Simulation summary

Compound, Space group, Case, Functional, Remark, Result, expt.
tetragonal YSc₂Rh₃, "P4/mmm, no. 123", -, PBEsol, -, DOS near EF (about ±0.4 eV) 0.453 states/eV per atom, -
Ca2Ru2O7, Fd-3m, "Lu substituting for Ca, 1 in 8", TM, -, DOS near EF (about ±0.4 eV) 0.614 states/eV per atom, -
tetragonal BaMg₂AuSi, "I4mm, no. 107", "Cd_Au center, 1 out of 5", r2SCAN, -, DOS near EF (about ±0.4 eV) 0.389 states/eV per atom, -
tetragonal Mg₅Ag₄Cu, "P4/mmm, no. 123", -, LDA, -, DOS near EF (about ±0.4 eV) 0.277 states/eV per atom, -
tetragonal Mg₉InGa₂, "P4/mmm, no. 123", "Ge_Ga center, doped with 12.5% germanium", r2SCAN, -, DOS near EF (about ±0.4 eV) 0.372 states/eV per atom, -
Sc3HfAl8, P3m1, "neutral Sc vacancy (next to 12 Al, 1 Hf and 3 Sc), 36-atom cell", optPBE-vdW, -, DOS near EF (about ±0.4 eV) 0.550 states/eV per atom, -
monoclinic Sr₂In₃, "C2/m, no. 12", "Hg_In center (9-fold site), 1 out of 18", r2SCAN, -, DOS near EF (about ±0.4 eV) 0.682 states/eV per atom, -
rhombohedral Ti₃AlC, "R-3m, no. 166", -, r2SCAN+D3(BJ), -, DOS near EF (about ±0.4 eV) 0.633 states/eV per atom, -
monoclinic Co₃CuAl₄, "P2/m, no. 10", -, HSE06, -, DOS near EF (about ±0.4 eV) 0.277 states/eV per atom, -
trigonal Ag₃O, "P-31m, no. 162", "V_Ag⁰ center, periodic cell with 24 atoms", r2SCAN, -, DOS near EF (about ±0.4 eV) 0.368 states/eV per atom, -
monoclinic Fe₆Ga₂Al, "C2/m, no. 12", "Al_Ga⁰ center, periodic cell with 27 atoms", PBEsol, -, DOS near EF (about ±0.4 eV) 0.702 states/eV per atom; spin polarisation in the vicinity of the Fermi level -25.57 %; total spin moment per cell 39.27 μ_B; maximum site-projected spin moment 2.300 μ_B, -
tetragonal CrCo₂Zn₂, "I4/mmm, no. 139", "Mn_Cr center, 1 out of 5", r2SCAN+rVV10, -, DOS near EF (about ±0.4 eV) 0.669 states/eV per atom, -
tetragonal Hf₂PtAl₂, "P4/mbm, no. 127", "V_Al⁰ center, periodic cell with 40 atoms", MVS, -, DOS near EF (about ±0.4 eV) 0.411 states/eV per atom, -
orthorhombic Mg₄Sn₃, "Immm, no. 71", "Snᵢ⁰ center, periodic cell with 35 atoms", TM, -, DOS near EF (about ±0.4 eV) 0.384 states/eV per atom, -
rhombohedral Rh₄CuAl₃, "R-3m, no. 166", -, r2SCAN, -, DOS near EF (about ±0.4 eV) 0.355 states/eV per atom, -
W2MoReS8, Imm2, "neutral Re-on-W antisite, 24-atom cell", rVV10, doubtful: the cell may not be fully relaxed, DOS near EF (about ±0.4 eV) 0.432 states/eV per atom, -
B2 FeAl, -, -, MS0, -, DOS near EF (about ±0.4 eV) 1.052 states/eV per atom; spin polarisation in the vicinity of the Fermi level -66.74 %; maximum site-projected spin moment 0.571 μ_B, ordered moment = 0 μB (for Fe)
SrRu2Ge2, I4/mmm, -, PBEsol, -, DOS near EF (about ±0.4 eV) 0.514 states/eV per atom, -
rhombohedral Ti₃InS₆, "R-3, no. 148", -, r2SCAN+rVV10, doubtful, DOS near EF (about ±0.4 eV) 0.445 states/eV per atom, -
monoclinic Pd₃Cu₂In, "C2/m, no. 12", "Mg_In center, 1 out of 6", r2SCAN, -, DOS near EF (about ±0.4 eV) 0.276 states/eV per atom, -
ZrIrCo4, F-43m, -, TM, -, DOS near EF (about ±0.4 eV) 1.187 states/eV per atom; spin polarisation in the vicinity of the Fermi level -59.65 %; maximum site-projected spin moment 1.569 μ_B, -
monoclinic HfMoZr₄N₆, "Pm, no. 6", -, rMS-RPBEl, "doubtful: the average over energy may be far from the value at the Fermi level itself, and can even change the other way", DOS near EF (about ±0.4 eV) 0.321 states/eV per atom, -
NbWS4, P1, -, GFN1-xTB (tight binding), -, DOS near EF (about ±0.4 eV) 0.698 states/eV per atom, -
orthorhombic WTiIr₂O₈, "Cmm2, no. 35", "V_O⁰ center (site 4 of 4), periodic cell with 24 atoms", PBEsol, -, DOS near EF (about ±0.4 eV) 0.121 states/eV per atom, -